Benchmark for C26H10F2N4Se2 (P-1)

Volume. Calculations give 11.1 Å³/atom with r²SCAN+rVV10. In the lab it is 11.88 Å³/atom (295 K, diffraction).